Simulation summary

Crystal & Space group & System & Method & Remark & Result & measured \\
\hline
orthorhombic Al3As3InP & No. 25 & -0.8% uniaxial strain along [001] & HSE06 & - & computed minimum direct energy gap 1.980 eV; total energy per atom referenced to zero strain 0.349 meV/atom; σ_uniaxial (tensile > 0) -0.586 GPa & - \\
tetragonal Al2N4SiZn & No. 121 & - & HSE06 & - & computed minimum direct energy gap 4.781 eV & - \\
orthorhombic NbO8Sc2V & No. 38 & - & DD-RSH-CAM & - & computed minimum direct energy gap 6.361 eV & - \\
tetragonal Pb2STe & No. 123 & - & HSEsol & - & computed minimum direct energy gap 0.408 eV & - \\
orthorhombic N2TeZr2 & No. 71 & +3% biaxial strain in the (001) plane & HSE06 & - & computed minimum direct energy gap 1.181 eV; median photon energy hν for optical transitions 5.097 eV; total energy per atom referenced to zero strain 26.76 meV/atom; average of the two in-plane principal stresses (tension taken as positive) 7.283 GPa & - \\
In2Al4As5Sb & P3m1 & on the lattice of In2Al4P5Sb & M06-SX & - & computed minimum direct energy gap 1.700 eV & - \\
trigonal BaBr6LaNa & No. 143 & +1% biaxial strain in the (0001) plane & r2SCAN+D4 & - & computed minimum direct energy gap 3.619 eV & - \\
monoclinic AsAuO6Sr2 & No. 12 & +1.5% biaxial strain in the (010) plane, other dimensions held & HSE06 & - & computed minimum direct energy gap 3.170 eV; harmonic mean of the directional hole effective masses 3.178 m_0; average of the two in-plane principal stresses (tension taken as positive) 4.177 GPa & - \\
In2Al3PAs4 & Imm2 & - & HSE06 & - & computed minimum direct energy gap 1.929 eV & - \\
Ga3AlSe3S & P3m1 & - & r2SCAN+D3(BJ) & - & computed minimum direct energy gap 1.711 eV & - \\
trigonal H2SSr2 & No. 164 & +2.25% shear strain between [1-100] and [0001] & vdW-DF-cx & - & computed minimum direct energy gap 3.082 eV & - \\
monoclinic Ag2O4SiZn & No. 7 & - & HSE06 & - & computed minimum direct energy gap 2.336 eV & - \\
trigonal Hf2S7Se3Zr3 & No. 156 & - & LDA & doubtful: the gap is so narrow that the bands may be crossed or inverted & computed minimum direct energy gap 0.615 eV & - \\
VPO5 & P42/mbc & +2% uniaxial strain along [001] & GW (G0W0@r2SCAN) & - & computed minimum direct energy gap 3.867 eV & - \\
YOF & P63/mmc & - & r2SCANh & - & computed minimum direct energy gap 5.496 eV & YOF (R-3m): band gap = 7.2 eV (powder) \\
trigonal CdCl6CsSc & No. 149 & - & r2SCAN0 & - & computed minimum direct energy gap 6.310 eV & - \\